* B2 Ca1 Hf1 O6 in R-3c, -3.6% (0001) biaxial strain: SevenNet-0 (machine-learned potential) mean atomic volume 11 Å³/atom
* SiO2 in C2: DFT (PBEsol) mean atomic volume 17 Å³/atom; vs measured: SiO2 (P3221): volume 12.56 Å³/atom (diffraction)
* KNaYScTe4 in P2/m: r2SCAN+D3(BJ) mean atomic volume 32 Å³/atom
* As1 B2 Ga2 P3 in Pm: DFT-LDA mean atomic volume 16 Å³/atom
* IrO2 in P42/mnm, -1% uniaxial strain along [110]: DFT (PBEsol) mean atomic volume 10 Å³/atom; vs measured: unstrained IrO2 (P42/mnm): volume 10.68 Å³/atom (diffraction)
* Ag2 Cu2 In1 in Cm: hybrid DFT (HSE06) mean atomic volume 16 Å³/atom
* Ag2 S3 Si1 in Cc: PET-OMAD-S+D3(BJ) (machine-learned potential) mean atomic volume 20 Å³/atom
* In1 Lu1 O8 P2 in I-4m2: DFT-LDA mean atomic volume 11 Å³/atom
* Au1 Ru1 in Fddd: DFT (r2SCAN) mean atomic volume 15 Å³/atom
* Ag1 Se2 Y1 in C2/m: DFT-LDA mean atomic volume 24 Å³/atom
* Sc3InAlN5 in I4mm: SCAN mean atomic volume 11 Å³/atom
* Hf2N2Se in P63/mmc, -0.75% biaxial strain in the (0001) plane: PET-OMat-S (machine-learned potential) mean atomic volume 15 Å³/atom